Calculated properties

compound  space group  system  theory  remark  result  experimental value
Sr$_{5}$Mg(10$\bar{1}$0)  R32, #155  film 4.0 angstroms in thickness  r²SCAN  -  DOS within ~0.2 eV of E$_{F}$ 1.368 states/eV per atom  -
orthorhombic SiSe$_{2}$  -  Cd$_{Si}$ defect, substitution level 1/12  r²SCAN+rVV10  -  total magnetic moment per cell 2 Bohr magnetons; highest spin magnetic moment among all atomic sites 0.189 Bohr magnetons  -
LaNiO3  R-3c  Sc substituting for Ni, 12.5% Sc  HSE06  doubtful: the cell isn't fully relaxed  DOS within ~0.4 eV of E$_{F}$ 0.086 states/eV per atom; spin polarization ratio near the Fermi energy 100 %; total magnetic moment per cell 7 Bohr magnetons; highest spin magnetic moment among all atomic sites 1.560 Bohr magnetons  -
Ba$_{2}$SeTe(11$\bar{2}$0)  R$\bar{3}$m, #166  film 19.0 angstroms in thickness  LDA  -  valence band maximum below the vacuum level 4.17 eV  -
HfSe$_{3}$  P2$_{1}$/m, #11  Mg$_{Hf}$ defect, Mg doping level: 12.5%  r²SCAN+rVV10  -  length of lattice vector a 5.429 Å; cell length b 3.689 Å; length of lattice vector c 9.552 Å; volume change per atom 0.407 %  -
Cu$_{2}$GeSe$_{3}$  Cmc2$_{1}$, #36  -  AM05  doubtful: it includes the strain energy of another functional's geometry  ΔE$_{f}$ -0.20 eV per atom  Cu2GeSe3 (Cc): formation enthalpy = -173.9 kJ/mol (powder, 298 K, EMF with a solid Cu+ electrolyte)
Ga$_{7}$As$_{2}$Sb$_{5}$  I$\bar{4}$m2, #119  V$_{Ga}^{0}$ defect (site 3 of 4), vs. pure elements, 28 atoms/cell  r²SCAN  -  energy of formation 2.92 eV  -
Ag$_{2}$O$_{3}$(110)  Fdd2, #43  film 8.1 angstroms in thickness  LDA  -  electron work function 5.95 eV  -
In$_{2}$Ga$_{2}$BAs$_{5}$  Cm, #8  V$_{As}^{0}$ defect (site 5 of 5), 50-atom simulation cell  r²SCAN  -  mean outward relaxation of the nearest neighbours around the defect -0.404 Å; largest host-atom relaxation distance 0.545 Å  -
Ba$_{4}$Sr$_{2}$N$_{3}$H$_{3}$  C2/m, #12  -  PET-OMAD-S (machine-learned potential)  -  v$_{t}$ (polycrystal) 1.984 km s⁻¹; Debye temperature derived from elastic moduli 237.0 K  -
SrRhAs  P213  (001) surface, 9.7 Å film  HISS  -  DOS within ~0.2 eV of E$_{F}$ 0.243 states/eV per atom  -
CsCdZn$_{3}$As$_{3}$  Pmm2, #25  Zn$_{i}^{0}$ defect, 32-atom simulation cell  r²SCAN+rVV10  doubtful  total magnetic moment per cell 0.294 Bohr magnetons; highest spin magnetic moment among all atomic sites 0.070 Bohr magnetons  -
RuWO$_{5}$  Amm2, #38  Se$_{O}$ defect (next to 2 Ru and 1 W), substitution level 1/20  optB88-vdW  doubtful: it includes the strain energy of another functional's geometry  substitutional energy 3.84 eV  -
Rb$_{2}$AgVSe$_{4}$(100)  Fddd, #70  film 7.4 angstroms in thickness  HSE06  -  net magnetic moment μ 0.10 Bohr magnetons per atom  -
AuCu$_{8}$  -  (101) film, ~10 Å thick ({311} of the parent cubic lattice), outermost Cu replaced by Ag  r²SCAN  -  DOS within ~0.2 eV of E$_{F}$ 0.285 states/eV per atom  -
HfZrCN  P3m1, #156  P$_{C}$ defect (site 1 of 3), P doping level: 16.7%  SG4  -  DOS within ~0.4 eV of E$_{F}$ 0.256 states/eV per atom  -
Hf$_{2}$TiGe$_{2}$(100)  P4/mbm, #127  film 10.3 angstroms in thickness  LDA  -  electron work function 3.67 eV  -
La8As3Se5  R-3m  I substituting for Se (site 1 of 3), 1 in 10  r²SCAN  -  DOS within ~0.4 eV of E$_{F}$ 0.489 states/eV per atom  -
Ag$_{9}$Cu  Pmmm, #47  -  EAM (force field)  -  arithmetic mean of the Voigt and Reuss shear moduli 28.29 GPa; VRH-averaged elastic modulus E 77.99 GPa; ν$_{H}$ 0.378; polycrystalline P-wave velocity 3.738 km s⁻¹; v$_{t}$ (polycrystal) 1.654 km s⁻¹; Debye temperature derived from elastic moduli 217.8 K  -
InAl2As2Sb  I-4m2  -  TASK  -  electron effective mass 0.16 mₑ  -
RuRhNi2  I-4m2  -  r²SCAN+rVV10  -  mean atomic volume 11.9 A^3/atom  -
Ti$_{2}$W$_{5}$  R$\bar{3}$m, #166  -  PBEsol+DMFT  -  maximum long-time d-shell magnetic moment in the paramagnetic phase 0.114 Bohr magnetons; largest instantaneous d-shell moment m$_{inst}$ 1.594 Bohr magnetons  -
NaBaSrO6At  F-43m  -  PET-MAD-S 1.6+D3(BJ) (machine-learned potential)  -  mean atomic volume 14.6 A^3/atom  -
MnRh2Al  Fm-3m  -  r²SCAN+rVV10  -  net magnetic moment μ 1.08 Bohr magnetons per atom  -
CrCuAl  P4/nmm  neutral Cu-on-Al antisite, 24-atom cell  r²SCAN  doubtful: the cells may be in different spin or electronic states, so their differences needn't come from the stated change  DOS within ~0.4 eV of E$_{F}$ 0.324 states/eV per atom; spin polarization ratio near the Fermi energy 14.71 %; total magnetic moment per cell 0.762 Bohr magnetons; highest spin magnetic moment among all atomic sites 2.216 Bohr magnetons  -
K$_{2}$GeF$_{6}$(110)  Fm$\bar{3}$m, #225  film 5.8 angstroms in thickness  HSE06  -  avg. NN distance r$_{NN}$ 2.004 Å; distance between the top and bottom atomic planes of the slab 5.120 Å; shortest interatomic distance 1.782 Å  -
ScAlGe  C2/m, #12  -  PET-OMAD-S (machine-learned potential)  -  arithmetic mean of the Voigt and Reuss shear moduli 46.30 GPa; VRH-averaged elastic modulus E 118.1 GPa; ν$_{H}$ 0.276; polycrystalline P-wave velocity 5.748 km s⁻¹; v$_{t}$ (polycrystal) 3.199 km s⁻¹; Debye temperature derived from elastic moduli 407.1 K  -
Sr$_{2}$Pd$_{4}$PSb$_{3}$  P$\bar{4}$m2, #115  Sn$_{Sb}$ defect (4-fold site), substitution level 1/12  r²SCAN+SOC  doubtful: it includes the strain energy of another functional's geometry  substitutional energy 0.21 eV  -
Ga$_{3}$P$_{2}$As  Cc, #9  Cu$_{i}^{0}$ defect, 36-atom simulation cell  LDA  -  calculated largest energy gap near the Fermi level 0.900 eV; calculated gap between the highest occupied and lowest unoccupied levels 0.000 eV  -
CaMgAgGa  F-43m  (110) surface, 9.8 Å film  HSE06  doubtful  DOS within ~0.2 eV of E$_{F}$ 0.308 states/eV per atom  -
Al5NAs4  Cm  (010) surface, 3.8 Å film  HISS  doubtful: it includes the strain energy of another functional's geometry  γ$_{surf}$ 0.59 J m⁻²  -
Ag$_{3}$AsS$_{4}$  Pmn2$_{1}$, #31  Ir$_{As}$ defect, substitution level 1/4  r²SCAN  -  calculated largest energy gap near the Fermi level 0.566 eV; calculated gap between the highest occupied and lowest unoccupied levels 0.566 eV  -